Calculated properties

CdIn2GeO6 in P-6m2, at 16 GPa
functional: DFT (PBE)
volume: 12.2 Å³/atom

tetragonal LuCo₂SnGe in I4mm
functional: PET-OMat-S (machine-learned potential)
lowest optical phonon at the zone centre (negative if imaginary): 83.10 cm⁻¹

rock-salt LaN in Fm-3m, +3% biaxial strain in the (001) plane, other dimensions held
functional: HSE06 hybrid DFT
remark: doubtful: the step to a band edge, which was taken from another method's bands, may not hold here
theoretical band gap: 0.88 eV

B1 CsBr
functional: DFT (PBEsol)
remark: without LO-TO splitting
highest zone-center phonon frequency: 72 cm-1
experimental value: CsBr (Pm-3m): highest zone-centre phonon = 76.39 cm⁻¹ (measured phonon dispersion)

MgZnO2 in R3m, at 8 GPa
functional: DFT (PBEsol)
lattice constant a: 3.179 Å
lattice constant c: 15.41 Å
density: 4.495 g/cm³
mean distance to the nearest neighbour: 1.934 Å
shortest distance from Mg to its first shell of neighbours: 1.929 Å
longest distance from Mg to its first shell of neighbours: 1.939 Å

tetragonal Zn₂SiO₄ in I4̄2d
functional: rigid-ion Morse (force field)
volume: 11.3 Å³/atom
experimental value: Zn2SiO4 (R-3): volume = 12.42 Å³/atom (diffraction)

trigonal LaSc₂N₃ in P3̄m1
functional: DFT (PBE)
formation energy: -1.56 eV/atom

trigonal HfTiN₂ in P3̄m1, on the lattice of HfMoN2
functional: DFT (PBE)
density of states within about 0.2 eV of the Fermi level: 0.533 states/eV per atom
mean Fermi velocity: 4.208 10⁵ m/s

rhombohedral CdHgZn₂Te₄ in R3m, +0.75% biaxial strain in the (0001) plane
functional: vdW-DF-C09
theoretical band gap: 0.39 eV

SiC in P3m1, +0.75% biaxial strain in the (0001) plane
functional: TASK
theoretical band gap: 2.42 eV
experimental value: unstrained SiC (4H polytype, P63mc): band gap = 3.26 eV

orthorhombic TaNb₃O₈ in Cmmm
functional: DFT (PBEsol)
lattice constant a: 6.949 Å
lattice constant b: 6.962 Å
lattice constant c: 5.785 Å
density: 6.973 g/cm³
mean distance to the nearest neighbour: 2.009 Å
shortest distance from O to its first shell of neighbours: 1.992 Å

ScTeCl, sheet, +1% uniaxial strain along a shortest lattice vector
functional: DFT (PBEsol)
hole mass (harmonic mean over directions): 1.525 m_e
energy relative to the unstrained cell: 0.112 meV/atom
uniaxial stress, positive in tension: 0.100 N/m

tetragonal AgIn in P4/mmm, +2.4% biaxial strain in the (001) plane
functional: DFT (PBE)
remark: doubtful
energy relative to the unstrained cell: 4.811 meV/atom

zinc-blende CdS in F-43m, +1.5% biaxial strain in the (111) plane, other dimensions held
functional: DFT (PBEsol)
lowest optical phonon at the zone centre (negative if imaginary): 221.2 cm⁻¹

MoTeSe, sheet
functional: DFT (PBEsol)
mean distance to the nearest neighbour: 2.592 Å
height between the outermost atoms: 3.918 Å
lattice constant a: 3.311 Å
lattice constant b: 6.070 Å
mean distance from the Mo site to its 8 nearest neighbours: 2.685 Å

tetragonal CaZn₃O₄ in I4̄2m, +0.5% uniaxial strain along [100]
functional: DFT-LDA
volume: 12.5 Å³/atom

hexagonal FeZnO₂ in P6̄m2, on the lattice of MnZnO2
functional: DFT-LDA
net magnetic moment: 1.01 μB/atom

Sb₂SeTe₂, sheet
functional: HSE06@PBE
remark: doubtful: the step to a band edge, which was taken from another method's bands, may not hold here
ionization energy: 5.77 eV

hexagonal Co₄C₂AsCl in P6̄m2
functional: PET-OMat-S (machine-learned potential)
lowest optical phonon at the zone centre (negative if imaginary): -42.72 cm⁻¹

rhombohedral MgCdGe₂O₆ in R3
functional: SevenNet-l3i5+D3(BJ) (machine-learned potential)
bulk modulus: 162 GPa

triclinic FeZn₄O₅ in P1
functional: PBE+U
largest spin moment on one atom: 3.720 μB

chalcopyrite CdSnAs₂
functional: PBE+SOC
remark: doubtful: so small a gap may close between the k-points
theoretical band gap: 0.03 eV
experimental value: band gap = 0.26 eV (chalcopyrite, 0 K)

cubic VNiSi in F4̄3m, on the lattice of TaNiSi
functional: DFT (PBE)
net magnetic moment: 0.33 μB/atom

trigonal Cd₄HgTe₅ in P3m1
functional: Stillinger-Weber (force field)
volume: 33.9 Å³/atom

orthorhombic GeSe
functional: rev-vdW-DF2
formation energy: -0.25 eV/atom
experimental value: formation enthalpy = -50.3 kJ/mol (298.15 K, fluorine combustion calorimetry)

trigonal Ta₃Nb₃V₂N₈ in P3m1, -2% uniaxial strain along [11-20]
functional: r2SCAN meta-GGA
density of states within about 0.4 eV of the Fermi level: 0.097 states/eV per atom
energy relative to the unstrained cell: 7.664 meV/atom
uniaxial stress, positive in tension: -11.99 GPa

rhombohedral HgSnSe₂ in R3̄m
functional: DFT (PBE)
density: 7.647 g/cm³
mean distance to the nearest neighbour: 2.956 Å
lattice constant a: 4.198 Å
lattice constant c: 20.37 Å
mean distance from the Hg site to its 6 nearest neighbours: 2.965 Å

tetragonal Li₂HgI₄ in I4̄
functional: MS2
theoretical smallest direct gap: 2.529 eV

C15 GdPt₂
functional: PET-OMat-S (machine-learned potential)
formation energy: -1.11 eV/atom
experimental value: formation enthalpy = -299.9 kJ/mol (powder, direct synthesis calorimetry)

Eu2YCo in Pnma
functional: PBE+U
net magnetic moment: 3.65 μB/atom

trigonal HfPt₂SeTe₅ in P3m1
functional: HSE06 hybrid DFT
theoretical band gap: 0.00 eV

Nb4WC5 in R-3m
functional: MACE-MPA-0 (machine-learned potential)
volume: 11.2 Å³/atom